DFT results

1. orthorhombic perovskite yttrium scandate: DFT-r2SCAN formation energy -3.85 eV/atom
2. TiPt5Zn2 (space group P4/mmm): DFT-r2SCAN shear modulus 89 GPa, Young's modulus 235 GPa
3. Ga2Al4S9 (space group Cc): DFT-r2SCAN shear modulus 26 GPa, Young's modulus 64 GPa
4. KBa2CrNbReO9 (space group P6_3/mmc): DFT-r2SCAN density 6.73 g/cm³, energy above competing phases 47 meV/atom, cohesive energy 5.83 eV/atom, states at Fermi level 0.19 per eV per atom
5. ZrSnSi2Se6 (space group R3): r²SCAN+rVV10 magnetic moment 0.00 μB/atom
6. SnSbTe3 (space group R-3): DFT-HSE06 calculated least direct gap 0.60 eV, density 5.67 g/cm³, energy above competing phases 50 meV/atom
7. CuHgZnGaTe4 (space group I-4): DFT-r2SCAN energy above competing phases 11 meV/atom
8. skutterudite Sn3Ir2S3 (space group R-3): r²SCAN+rVV10 density 8.37 g/cm³, energy above competing phases -36 meV/atom, cohesive energy 4.92 eV/atom [measured: IrSn1.5S1.5 (alloy, skutterudite-type): density = 8.42 g/cm³ (298 K, X-ray diffraction)]
9. MnNb3S6 (space group P6322): DFT-r2SCAN magnetic moment 0.43 μB/atom
10. Ti4Ta2O13 (space group Ima2): r²SCANh (remark: without LO-TO splitting) highest zone-center phonon 856 cm-1
11. Ta2AgB3 (space group Pmmn): r²SCAN+rVV10 density 12.52 g/cm³, energy above competing phases 89 meV/atom, cohesive energy 7.05 eV/atom, states at Fermi level 0.28 per eV per atom
12. Cd2SiTe4 (space group Pc): r²SCAN+rVV10 volume 32.4 Å³/atom
13. Bi4MoTeO12 (space group P2_1): r²SCAN, at 0 K, by one route spontaneous polarisation 40.7 μC/cm²
14. SrPt2As2 (space group P21/c), temperature: 600, bands: hse06, carriers: electrons, doping: 19: AMSET without the carriers' screening of phonons (r²SCAN's bands fitted to HSE06's, with spin-orbit coupling) Seebeck coefficient with 10¹⁹ electrons per cm³ at 600 K by AMSET -379 μV/K, peak power factor with electrons at 600 K by AMSET 32.1 μW/(cm K²), peak power factor with electrons at 600 K by AMSET along the best axis 34.4 μW/(cm K²), ratio of the best axis's peak power factor with electrons at 600 K by AMSET to the worst axis's at that doping 1.2, peak figure of merit with electrons at 600 K for an assumed lattice 1.08
15. Lu2Cu6In3GaO12 (space group P-31m), temperature: 300, grain: 50: Boltzmann equation in r²SCAN+U lattice thermal conductivity in its worst direction at 300 K by the Boltzmann equation in r2SCAN+U 8.62 W/(m K), ratio of the best direction's lattice thermal conductivity to the worst's at 300 K by the Boltzmann equation in r2SCAN+U 1.16, mean width of the phonons, as a share of their frequency, at 300 K by the Boltzmann equation in r2SCAN+U 1.69 %, share of the lattice thermal conductivity that is tunnelling between modes at 300 K by the Boltzmann equation in r2SCAN+U 4.17 %, mean lattice thermal conductivity in r2SCAN+U at 300 K in grains of 50 nm 4.3 W/(m K)
16. BiInTe2 (space group R-3m): r²SCAN+rVV10 bulk modulus 37 GPa
17. niobium dioxide (space group P2_1/c): r²SCAN+rVV10 magnetic moment 0.00 μB/atom
18. CaCu2O2 (space group P41212): r²SCAN+U volume 13.7 Å³/atom
19. Zn3InAlO6 (space group R3m): DFT-r2SCAN formation energy -2.06 eV/atom
20. FeNbO4 (space group C2/m): r²SCAN+U largest atomic moment 3.93 μB, magnetisation 0.00 T, lead of parallel spins over the best other order -86 meV per magnetic atom
21. W2N3 (space group P63/mmc): r²SCAN+rVV10 formation energy -0.24 eV/atom
22. Ag2ZnSnTe2S2 (space group Fmm2): HSEsol calculated least direct gap 0.32 eV, calculated band gap with spin-orbit coupling 0.24 eV, density 5.65 g/cm³, energy above competing phases 86 meV/atom
23. germanium monoxide (space group P2_12_12_1): DFT-r2SCAN magnetic moment 0.00 μB/atom
24. SrC6H (space group P-6m2): phonons alone in r²SCAN, at 300 K mean free path of electrons at 300 K in r2SCAN 16.5 nm
25. Ag2BeGeTe4 (space group I-42m): DFT-r2SCAN volume 28.9 Å³/atom
26. Pd8SiS (space group P-4): DFT-r2SCAN bulk modulus 163 GPa
27. monoclinic Cu2GeS3 (space group Cc): AMSET without the carriers' screening of phonons (r²SCAN's bands fitted to HSE06's, with spin-orbit coupling) mobility with 10¹⁹ electrons per cm³ at 600 K by AMSET 128 cm²/(V s)
28. CaLaNb2O3N3 (space group Pmc2_1): DFT-HSE06 magnetic moment 0.00 μB/atom
29. Sc3BN (space group R-3m): DFT-PBEsol formation energy -1.09 eV/atom
30. Ge2SeS (space group Pmc21): r²SCAN+rVV10 density 4.75 g/cm³, energy above competing phases 31 meV/atom, cohesive energy 3.72 eV/atom
31. magnesium oxide (space group P6_3/mmc), temperature: 300: Boltzmann equation in PET-MAD, on a structure that the potential relaxed and DFT didn't mean lattice thermal conductivity at 300 K by the Boltzmann equation in a learned potential 85.03 W/(m K), lattice thermal conductivity in its best direction at 300 K by the Boltzmann equation in a learned potential 133.91 W/(m K), lattice thermal conductivity in its worst direction at 300 K by the Boltzmann equation in a learned potential 60.59 W/(m K), ratio of the best direction's lattice thermal conductivity to the worst's at 300 K by the Boltzmann equation in a learned potential 2.21, mean lattice thermal conductivity with one isotope of each element at 300 K by the Boltzmann equation in a learned potential 91.80 W/(m K), mean width of the phonons, as a share of their frequency, at 300 K by the Boltzmann equation in a learned potential 0.70 % [measured: MgO (Fm-3m): thermal conductivity = 60 W/(m K) (295 K)]
32. PbTiO3 (space group R3m): DFT-HSE06 electronic permittivity 6.04, lowest optical vibration at Γ 56 cm⁻¹, highest vibration at Γ, with the longitudinal shift 724 cm⁻¹ [measured: PbTiO3 (P4mm): electronic permittivity = 6.25]